1. PdSbSe (P2_13, no. 198): r2SCAN meta-GGA formation enthalpy -0.4 eV/atom
2. Cs2MnF5 (P4/mmm, no. 123): r2SCAN meta-GGA calculated electronic band gap 1.8 eV
3. Cs2FeSnF6 (Immm, no. 71): r2SCAN+U formation enthalpy -2.7 eV/atom
4. BaCa2MgSi2O8 (P-3, no. 147): r2SCAN meta-GGA G 66 GPa, Young's modulus 166 GPa
5. Cs2LiCu3F12 (R-3m, no. 166): r2SCAN meta-GGA volume 14 Å³ per atom
6. Ag2Be3Te4 (P-4m2, no. 115): r2SCAN+rVV10 net magnetization 0.0 μB/atom
7. Fe2CoGa (P-43m, no. 215): DFT (PBE) formation enthalpy -0.1 eV/atom
8. FeNiPd2 (I4/mmm, no. 139): r2SCAN meta-GGA net magnetization 1.2 μB/atom
9. MnFeO2(OH)2 (Cc, no. 9): r2SCAN+U maximum local moment m_max 3.92 μ_B, saturation magnetization 0.00 T, ferromagnetic stabilization energy relative to the lowest competing magnetic order -98 meV per magnetic atom
10. NaLi6NbO6 (R-3m, no. 166): the RPA on the volume (on PBEsol's orbitals) RPA equilibrium volume 9.80 Å³ per atom
11. Fe8Co2Be5Si5 (I4/m, no. 87), spin polarisation off: r2SCAN meta-GGA volume 9 Å³ per atom
12. BaAg2SnS4 (I222, no. 23): HSE06 hybrid DFT calculated E_g (direct) 1.86 eV
13. bromine(V) fluoride (Cmc2_1, no. 36): diffusion Monte Carlo on cohesion (with LDA's fixed nodes) E_coh (DMC) 1.71 eV/atom
14. NaSCN (Pnma): DFT (PBE) volume 20 Å³ per atom; vs measured: volume 19.36 Å³/atom (diffraction)
15. SrCo2H6 (P-31m): r2SCAN meta-GGA formation enthalpy -0.3 eV/atom
16. PrNiGe (P6_3/mmc, no. 194): DFT (PBE) formation enthalpy -0.7 eV/atom
17. LuScAl2 (Fm-3m): r2SCAN meta-GGA calculated electronic band gap 0.0 eV
18. KBaPt2P2 (P2_1, no. 4): DFT (PBE) density 7.41 g/cm³, energy of cohesion 4.37 eV/atom, D(E_F) 0.41 per eV per atom
19. Mn5Co7B6 (Pmm2): r2SCAN meta-GGA net magnetization 1.3 μB/atom
20. fluorite cadmium difluoride (Fm-3m, no. 225): DFT (PBE) formation enthalpy -2.2 eV/atom; vs measured: formation enthalpy -700 kJ/mol (298 K, thermochemical tables)
21. NbBS (R3m, no. 160): r2SCAN+rVV10 net magnetization 0.0 μB/atom
22. sodium metagermanate (Cmc2_1, no. 36), start: r²SCAN: GW (G0W0@r2SCAN) calculated electronic band gap 6.3 eV
23. I-copper tungsten sulfide: HSEsol formation enthalpy -0.4 eV/atom
24. KCdAu3(CN)6 (C2, no. 5): r2SCAN meta-GGA calculated electronic band gap 2.7 eV
25. barium bismuth oxide (I4/m, no. 87): r2SCAN+rVV10 density 8.00 g/cm³, energy of cohesion 4.73 eV/atom; vs measured: BaBiO3 (orthorhombic): density 7.88 g/cm³
26. Mn3Ir4 (Cmmm, no. 65): r2SCAN meta-GGA net magnetization 0.0 μB/atom
27. SrCO3 (P213): r2SCAN meta-GGA net magnetization 0.0 μB/atom
28. Mn5RhPd2 (I4/mmm): r2SCAN meta-GGA G 45 GPa, Young's modulus 121 GPa
29. NaHfI5 (C2, no. 5): r2SCAN meta-GGA volume 41 Å³ per atom
30. GdMgN2 (R-3m, no. 166): DFT (PBE) bulk elastic modulus 123 GPa
31. Li2MnSe2 (Pmn21): r2SCAN+rVV10 volume 21 Å³ per atom
32. Yb2TiS4 (Cmmm): r2SCAN meta-GGA net magnetization 0.0 μB/atom